First-principles data

compound & symmetry & system & functional & remark & result & measured \\
\hline
HfSi$_8$V$_3$ & No. 38 & +0.75% uniaxial deformation along [001] & PBEsol & - & atomic volume 14 Å³ per atom & - \\
hexagonal lanthanum oxide & - & uniaxial strain ∥ [11$\bar{2}$0]: +3%, transverse dimensions constant & GW (G₀W₀@PBE) & - & theoretical E$_{gap}$ 5.0 eV & unstrained La2O3 (P-3m1): band gap 5.4 eV (single crystal, optical absorption edge) \\
ordered Hf$_{0.5}$Ti$_{0.5}$Se$_2$ & No. 115 & - & PBE & without LO-TO splitting & highest phonon wavenumber at q = 0 (without LO–TO splitting) 227 1/cm & - \\
AuCu$_2$NiSn$_4$ & No. 156 & - & LDA & - & theoretical E$_{gap}$ 0.0 eV & - \\
Mg2Cu & P6222 & - & LDA & doubtful: it includes the strain energy of another functional's geometry & formation energy -0.1 eV/atom & Mg2Cu (orthorhombic, Fddd): formation enthalpy -29.5 kJ/mol (298 K) \\
bismuth monoiodide (BiI) & No. 194 & - & LDA & - & atomic volume 44 Å³ per atom & BiI (C2/m): volume 39.31 Å³/atom (diffraction) \\
21R-silicon carbide & - & (10$\bar{1}$0) plane strained biaxially by +1.6%, remaining dimensions unchanged & WC & - & electron band mass 0.45 m₀ & unstrained SiC (α, P63mc): electron mass 0.6 m_e (averaged effective mass) \\
BrCdCsI$_2$ & No. 47 & - & HSE06@PBE & - & theoretical E$_g$ (direct) 2.258 eV & - \\
ordered Hg$_{0.5}$Zn$_{0.5}$Te & No. 186 & - & PBEsol & - & second-order elastic constant C$_{44}$ 15.36 GPa; Poisson's ratio from the Hill-averaged bulk and shear moduli 0.331; isotropic aggregate V$_P$ 3.114 km s⁻¹; v$_t$ (polycrystal) 1.566 km s⁻¹; Debye temperature derived from elastic moduli 166.2 K & - \\
tetradymite-type Sb$_2$SeTe$_2$ & - & - & PBE+D3(BJ) & - & lattice parameter a 4.188 Å; lattice constant c 29.31 Å; D$_{calc}$ 6.464 g/cc; average distance from each atom to its closest neighbor 2.987 Å; shortest Sb–X distance (X in the first shell) 2.985 Å; longest Sb–X distance (X = first-shell neighbor) 2.994 Å & a = 4.188, c = 29.937 Å (302 K, diffraction) \\
F$_5$Mo$_2$N$_5$Sn$_2$ & No. 6 & - & PET-MAD-S 1.6 (machine-learned potential) & - & formation energy -1.0 eV/atom & - \\
Al$_2$TiW & No. 65 & - & PBE & - & mean density of states in a window of roughly ±0.2 eV centred on E$_F$ 0.539 states/eV per atom; average v$_F$ 4.244 10⁵ m/s & - \\
GaAlSb2 & Pmc21 & - & MACE-MPA-0 (machine-learned potential) & without LO-TO splitting & highest phonon wavenumber at q = 0 (without LO–TO splitting) 286 1/cm & - \\
CoNi$_3$Si$_8$ & No. 47 & (001) plane strained biaxially by +1.5%, remaining dimensions unchanged & PBEsol & - & strain energy E$_s$ 6.733 meV atom⁻¹; average in-plane stress (tensile positive) 5.521 GPa & - \\
O$_{10}$SbTa$_3$ & No. 6 & - & PBE & - & electron band mass 0.63 m₀ & - \\
fcc nickel & - & - & PBEsol & - & lattice parameter a 3.462 Å; D$_{calc}$ 9.396 g/cc; average distance from each atom to its closest neighbor 2.448 Å & a = 3.52 Å (fcc, 298 K), density 8.908 g/cm³ (298 K) \\
cubic hafnium oxide & - & - & LDA & - & reciprocal of the direction-averaged inverse hole effective mass 0.713 m₀ & - \\
ordered WS$_{1.75}$Se$_{0.25}$ & No. 6 & (001) plane strained biaxially by -0.8% & HSE06@PBE & - & theoretical E$_g$ (direct) 1.798 eV & - \\
Mn3ZnSSe3 & Pm & - & PBE & doubtful: the gap is so narrow that the bands may be crossed or inverted & theoretical E$_{gap}$ 0.1 eV & - \\
Al$_4$GaInN$_6$ & No. 156 & (10$\bar{1}$0) plane strained biaxially by +3%, remaining dimensions unchanged & LDA & - & reciprocal of the direction-averaged inverse hole effective mass 0.716 m₀; strain energy E$_s$ 27.16 meV atom⁻¹; average in-plane stress (tensile positive) 12.44 GPa & - \\
Mg$_2$O$_3$Zn & No. 71 & (001) plane strained biaxially by +1.5% & PBE0@PBE & - & theoretical E$_{gap}$ 5.3 eV & - \\
LuAuSn & F-43m & +1.6% uniaxial strain along [001], other dimensions held & PBE & - & average distance from each atom to its closest neighbor 2.894 Å; shortest Sn–X distance (X in the first shell) 2.894 Å; longest Sn–X distance (X = first-shell neighbor) 2.894 Å & - \\
Ge$_2$Mn$_3$Ru$_3$ & No. 38 & - & r²SCAN+rVV10 & - & magnetic moment 1.5 μB per atom & - \\
K3TeF & Pm-3m & -2.4% biaxial strain in the (001) plane & PBE & - & electron band mass 0.28 m₀ & - \\